Computed values

crystal	space group	case	functional	remark	K_0 [GPa]	experiment
Ga2CrSc	P4/mmm	-	MACE-MPA-0 (machine-learned potential)	not the ground state	75	-
AlB4N5	R3m	-	PET-MAD-S 1.6 (machine-learned potential)	-	311	-
WZrHf2N4	Cmmm	-	PET-OMat-S (machine-learned potential)	-	282	-
rock-salt scandium(III) nitride	-	-	DFT-PBE	-	201	bulk modulus 221 GPa (powder, synchrotron XRD in a diamond anvil cell to 53.9 GPa)
TiVN2	P-3m1	-	MACE-MPA-0 (machine-learned potential)	-	299	-
Mg2ScV	Pmmm	spins ferromagnetic	DFT-PBE	-	56	-
1T-titanium(IV) selenide	-	-	DFT (LDA)	-	51	-
scandium monoselenide	Fm-3m	cell parameters taken from ScS	DFT-PBEsol	-	162	-
GeC3	P-4m2	-	DFT-PBE	-	250	-
PbSn4Si3	Pmm2	-	PET-OMat-S (machine-learned potential)	-	44	-
Ta2LaCaO6	Fm-3m	-	MACE-MPA-0 (machine-learned potential)	-	204	-
2H-gallium monophosphide	-	-	PET-OMat-S (machine-learned potential)	-	77	GaP (F-43m): bulk modulus 88.7 GPa
GaIn5P6	P31m	-	DFT-PBEsol	-	69	-
scandium monoantimonide	Fm-3m	cell parameters taken from ScSe	MACE-MPA-0 (machine-learned potential)	-	153	-
molybdenum	-	-	PBEsol+SOC	-	279	bulk modulus 273 GPa (bcc, 298 K)
SnGe3Si2N8	Pm	-	MACE-MPA-0 (machine-learned potential)	-	151	-